We ran HSE06 on CuAu-type CuInS2 (uniaxial ε_[110] = +1%, ε⊥ = 0) and found that its mean distance to the nearest neighbour is 2.383 Å, its shortest distance from S to its first shell of neighbours is 2.349 Å and its longest distance from S to its first shell of neighbours is 2.483 Å.
We ran PBEsol on CuNi5Zn2 in I4/mmm and found that its volume is 11.0 Å³ per atom.
We ran SevenNet-l3i5 (machine-learned potential) on IrPd6Pt in P4/mmm and found that its formation energy is 0.05 eV per atom.
When BaCu2P2 in I4/mmm is calculated with r2SCAN, the lattice constant a is 4.001 Å, the lattice constant c is 12.02 Å, the density is 5.633 g/cm³ and the mean distance to the nearest neighbour is 2.543 Å.
When Ca2CrIO3 in P4/nmm is calculated with PET-OMat-S+D3(BJ) (machine-learned potential), the volume is 16.7 Å³ per atom.
We ran LDA on TiS2 in P63mc and found that its volume is 17.8 Å³ per atom. Experimentally, TiS2 (C2/m) has a volume of 39.12 Å³/atom (diffraction).
When Cu3Pd5 in P4/mmm (shear strain of +2.25% between the [100] and [001] directions) is calculated with BLYP, the density of states within about 0.2 eV of the Fermi level is 0.975 states/eV per atom.
When LaTa2Sn2 in I4/mmm is calculated with LDA (remark: doubtful: it includes the strain energy of another functional's geometry), the formation energy is -0.25 eV per atom.
When MnWP2 in P63/mmc is calculated with WC (remark: doubtful: it includes the strain energy of another functional's geometry), the formation energy is -0.56 eV per atom.
When Al4InN2P3 in I-4m2 (at the lattice parameters of GaAl4N2P3) is calculated with PBEsol, the reflectance at 589 nm is 28.37 %, the refractive index at 589 nm is 3.245, the extinction coefficient at 589 nm is 0.318, the refractive index at 193 nm is 2.089 and the extinction coefficient at 193 nm is 2.477.
We ran PET-MAD-S 1.6 (machine-learned potential) on SrLaAgZn in Pm (Pm order with 75% unlike pairs) and found that its volume is 29.1 Å³ per atom.
When CCr2N2Nb2 in Imm2 is calculated with PBEsol (remark: doubtful), the formation energy is -0.57 eV per atom.
When α-N in Pa-3 is calculated with DD-r2SCANH, the calculated band gap is 14.50 eV. Measurements on N2 (Pa-3) find an optical gap of 8.5 eV (film, 6 K, VUV absorption).
When Pb2Hf2ZrO8 in C2/m is calculated with r2SCAN, the lattice constant a is 12.38 Å, the lattice constant b is 6.406 Å, the lattice constant c is 5.530 Å, the density is 7.995 g/cm³, the mean distance to the nearest neighbour is 2.115 Å and the β of the conventional cell is 110.2 °.
We ran r2SCAN on GaHf4Mo in P4/mcc and found that its volume is 19.9 Å³ per atom.
When LaHg2Al in Fm-3m is calculated with r2SCAN, the longitudinal speed of sound in a polycrystal is 2.664 km/s, the transverse speed of sound in a polycrystal is 0.543 km/s and the elastic Debye temperature is 63.73 K.
We ran r2SCAN on Ba2Zn7Cd in P-4m2 (+1% uniaxial strain along [110]) and found that its density of states within about 0.2 eV of the Fermi level is 0.667 states/eV per atom, its energy relative to the unstrained cell is -0.042 meV/atom and its uniaxial stress, positive in tension is 0.013 GPa.
We ran PET-MAD-S 1.6+D3(BJ) (machine-learned potential) on C20H20S2 in P-1 and found that its volume is 9.5 Å³ per atom. When it is measured, the volume is 10.03 Å³/atom (300 K, diffraction).
We ran r2SCAN+D3(BJ) on ordered Ga0.625Al0.375Te0.125Se0.875 in P3m1 (under 1.5 GPa) and found that its volume is 24.2 Å³ per atom.
When ordered In0.6Al0.4As0.4Sb0.6 in R3m (-3% equibiaxial strain in (0001), other strain components zero) is calculated with r2SCANh, the calculated smallest direct gap is 0.365 eV.
We ran HSE06 on PbNiBiF in P4/nmm and found that its calculated band gap is 0.00 eV.
When HgK2S4Sn in C2 is calculated with rSCAN (remark: doubtful: it includes the strain energy of another functional's geometry), the formation energy is -0.87 eV per atom.
We ran PBEsol on AgBiSe2 in P-42_1m and found that its bulk modulus is 52 GPa.
When Ga4Al3P6As in R3m is calculated with PBEsol, the formation energy is -0.45 eV per atom.
We ran r2SCAN on CsRb3S2 in P-4m2 and found that its hole mass (harmonic mean over directions) is 2.380 m_e, its shear modulus (Hill average) is 6.79 GPa, its Young's modulus (Hill average) is 17.98 GPa, its elastic constant C11 is 25.75 GPa and its elastic constant C12 is 14.13 GPa.
We ran r2SCAN+SOC on Au2PSe in R-3m and found that its density of states within about 0.2 eV of the Fermi level is 0.431 states/eV per atom and its mean Fermi velocity is 7.979 10⁵ m/s.
We ran HSEsol on B3Ca5FO9 in Cm (shear strain of +2.25% between the [100] and [010] directions) and found that its calculated smallest direct gap is 5.852 eV and its median energy of the optical transitions is 12.21 eV.
When FeHf3Rh2 in P4/mmm is calculated with HSE06 (remark: doubtful: it includes the strain energy of another functional's geometry), the formation energy is -0.74 eV per atom.
When Mn6Te5S in R32 is calculated with PBEsol (remark: not the ground state), the bulk modulus is 41 GPa.
When ordered Hg0.5Zn0.5Se in Cm (Cm configuration, 54% heteroatomic pairs) is calculated with r2SCAN (remark: doubtful: it includes the strain energy of another functional's geometry), the formation energy is -0.52 eV per atom.
We ran r2SCAN+rVV10 on C32H34N2O2Se2 in P-1 and found that its formation energy is -0.12 eV per atom.
We ran MACE-MPA-0 (machine-learned potential) on CoH6K2Zn in P-3m1 (remark: without LO-TO splitting) and found that its highest zone-center phonon is 1496 cm⁻¹.